{"formula": "NbCuNi6", "sg": "Cmmm, no. 65", "case": "under an applied pressure of 2 GPa", "xc": "BEEF-vdW", "atomic volume [Å^3/atom]": 11.8}
{"formula": "MgCdZn4O6", "sg": "P3m1", "xc": "PET-OMAD-S (machine-learned potential)", "atomic volume [Å^3/atom]": 12.5}
{"formula": "Sn3Ge2", "sg": "Imm2", "case": "at 2 GPa", "xc": "r²SCAN+SOC", "atomic volume [Å^3/atom]": 29.0}
{"formula": "Ca3MoO6", "sg": "R-3, no. 148", "xc": "HSE12s", "atomic volume [Å^3/atom]": 13.6}
{"formula": "BaV2F6", "sg": "P-31m, no. 162", "xc": "M06-SX", "remark": "not the ground state", "atomic volume [Å^3/atom]": 16.4}
{"formula": "Cs2H6GeO6", "sg": "R-3", "xc": "r2SCAN meta-GGA", "atomic volume [Å^3/atom]": 12.7}
{"formula": "PtAu2", "sg": "P-3m1, no. 164", "xc": "vdW-DF-C09", "atomic volume [Å^3/atom]": 16.4}
{"formula": "Zr4Si2CN", "sg": "P-3m1", "xc": "MACE-MPA-0 (machine-learned potential)", "atomic volume [Å^3/atom]": 15.9}
{"formula": "TiGaSi", "sg": "Cmcm, no. 63", "case": "-1.2% isotropic strain within the (001) plane", "xc": "r²SCAN+SOC", "atomic volume [Å^3/atom]": 14.7}
{"formula": "NaCl-type SnTe", "xc": "HSE06 hybrid DFT", "atomic volume [Å^3/atom]": 32.1, "experiment": "volume = 31.45 Å³/atom (diffraction)"}
{"formula": "SrLi2O2", "sg": "I4_1/amd, no. 141", "xc": "HSE06 hybrid DFT", "atomic volume [Å^3/atom]": 13.5}
{"formula": "MgCd2Se3", "sg": "Cmc2_1, no. 36", "case": "+1% isotropic strain within the (001) plane", "xc": "r2SCAN meta-GGA", "atomic volume [Å^3/atom]": 28.3}
{"formula": "NaKTl2Br4", "sg": "Cmmm, no. 65", "xc": "r2SCAN meta-GGA", "atomic volume [Å^3/atom]": 34.7}
{"formula": "SnSi6C", "sg": "Pm, no. 6", "case": "-0.75% isotropic strain within the (100) plane", "xc": "SOGGA", "atomic volume [Å^3/atom]": 17.9}
{"formula": "Mn2Fe3", "sg": "Fmmm, no. 69", "case": "under an applied pressure of 12 GPa", "xc": "HSE12s", "remark": "doubtful: it relaxed to a cell whose proportions differ from the given one's by over 8%", "atomic volume [Å^3/atom]": 13.8}
{"formula": "Sr3VPO8", "sg": "R3m, no. 160", "xc": "DFT (PBEsol)", "atomic volume [Å^3/atom]": 13.2}